Calculated properties

Calculations on Mg2Pb in Fm-3m with GGA-PBE yield an atomic volume of 27.5 Å³ per atom. Experimentally, it has a volume of 26.62 Å³/atom (diffraction).
Calculations on BiFeSrBaO<sub>6</sub> in F-43m (at 4 GPa) with r2SCAN meta-GGA (remark: not the ground state; doubtful) yield an electronic DOS in a window of about ±0.2 eV centered on the Fermi energy of 0.089 states/eV per atom and a spin polarization P close to the Fermi level of 42.03 %.